Computed values

Ti [P6/mmm]
functional: MEAM (force field)
volume per atom: 17.7 A^3/atom
expt.: Ti (P63/mmc): volume 17.66 Å³/atom (diffraction)

Mo$_{3}$Ru [P2$_{1}$/m], at 6 gigapascals
functional: DFT (PBEsol)
volume per atom: 14.7 A^3/atom

Zr$_{3}$O [R-3c]
functional: HSE06 hybrid DFT
volume per atom: 17.8 A^3/atom
expt.: volume 17.83 Å³/atom (diffraction)

SnZnNa$_{2}$Se$_{4}$ [I-42m]
functional: WC
volume per atom: 23.3 A^3/atom

Ru2AgCu3 [Amm2], -1.5% uniaxial strain along [001]
functional: HSE06 hybrid DFT
volume per atom: 13.5 A^3/atom

V$_{2}$O$_{5}$ [P-1]
functional: HSE06+D3
volume per atom: 13.8 A^3/atom
expt.: V2O5 (Pmmn): volume 12.65 Å³/atom (diffraction)

Mo$_{3}$As [Pm-3n]
functional: r2SCAN meta-GGA
volume per atom: 15.1 A^3/atom

C$_{7}$H$_{3}$F$_{2}$N [P2$_{1}$/m], at 3 gigapascals
functional: rVV10
volume per atom: 9.8 A^3/atom
expt.: C7H3F2N (P21/m) at ambient pressure: volume 11.80 Å³/atom (172 K, diffraction)

CuCoTi [I4mm], biaxial ε$_{∥}$ = +1.6%, (001) plane
functional: DFT (PBEsol)
volume per atom: 12.5 A^3/atom

Mo$_{5}$VTiTa [I4mm]
functional: r2SCAN meta-GGA
volume per atom: 15.5 A^3/atom

Pd$_{5}$Ti$_{3}$ [P4/mmm]
functional: DFT (PBEsol)
volume per atom: 15.0 A^3/atom

Bi$_{5}$Ta$_{3}$In [P6/mmm], biaxial ε$_{∥}$ = -1%, (10-10) plane
functional: DFT (PBEsol)
volume per atom: 27.5 A^3/atom

MgTlSbBr$_{6}$ [P312]
functional: HSE06 hybrid DFT
volume per atom: 36.0 A^3/atom

NiCuAg$_{2}$Co$_{2}$ [C2/m]
functional: r2SCAN meta-GGA
volume per atom: 13.2 A^3/atom

ordered Cd$_{0.75}$Zn$_{0.25}$Se [C2/m]
functional: PET-OMAD-S (machine-learned potential)
volume per atom: 21.3 A^3/atom

ordered Mg$_{0.5}$Zn$_{0.5}$Pt$_{3}$ [Fm-3m]
functional: HISS
volume per atom: 14.7 A^3/atom

Rb5RhSO2 [P4/mmm]
functional: r2SCAN meta-GGA
volume per atom: 31.6 A^3/atom

AlAu$_{2}$LaO$_{4}$ [C2/m]
functional: r2SCAN meta-GGA
volume per atom: 14.9 A^3/atom

NiNbTa [Fmmm]
functional: DFT (PBEsol)
volume per atom: 15.2 A^3/atom

AlCu$_{2}$BSe$_{4}$ [I-4]
functional: r2SCAN meta-GGA
volume per atom: 19.3 A^3/atom

Pt$_{2}$VSe$_{5}$Te [P3m1]
functional: rVV10
volume per atom: 22.7 A^3/atom

C15 ScIr2 [Fd-3m]
functional: mBEEF
volume per atom: 16.1 A^3/atom
expt.: volume 16.53 Å³/atom (diffraction)

InAuNiPd [Pmmm]
functional: vdW-DF-cx
volume per atom: 15.6 A^3/atom

GaNiMgO$_{4}$ [Imma], biaxial ε$_{∥}$ = -0.5%, (100) plane
functional: r2SCAN meta-GGA
volume per atom: 9.8 A^3/atom

low-temperature orthorhombic NiLa$_{2}$O$_{4}$
functional: MACE-MPA-0 (machine-learned potential)
remark: doubtful: it relaxed to a cell whose proportions differ from the given one's by over 8%
volume per atom: 13.8 A^3/atom
expt.: volume 13.39 Å³/atom (diffraction)

MgHg2ZnTe4 [R3m], R3m order with 20% unlike pairs
functional: PET-MAD-S 1.6+D3(BJ) (machine-learned potential)
volume per atom: 32.7 A^3/atom

Na2AgTlF6 [R3], -3% biaxial strain in the (11-20) plane
functional: PET-MAD-S 1.6 (machine-learned potential)
volume per atom: 14.4 A^3/atom

WGe2 [I4/mmm], +2.4% biaxial strain in the (001) plane
functional: PET-MAD-S 1.6 (machine-learned potential)
volume per atom: 15.6 A^3/atom

InGa2 [I4/mmm]
functional: HSE06 hybrid DFT
volume per atom: 21.3 A^3/atom

Zr$_{6}$Hf$_{2}$ON [Fm-3m], +0.5% uniaxial deformation along [110]
functional: r2SCAN meta-GGA
volume per atom: 18.8 A^3/atom

Mg2YSbO6 [R3]
functional: DFT (PBEsol)
volume per atom: 11.7 A^3/atom

Sc8Fe3RuPd4 [I4/mmm], at 9 GPa
functional: DFT (PBEsol)
volume per atom: 15.1 A^3/atom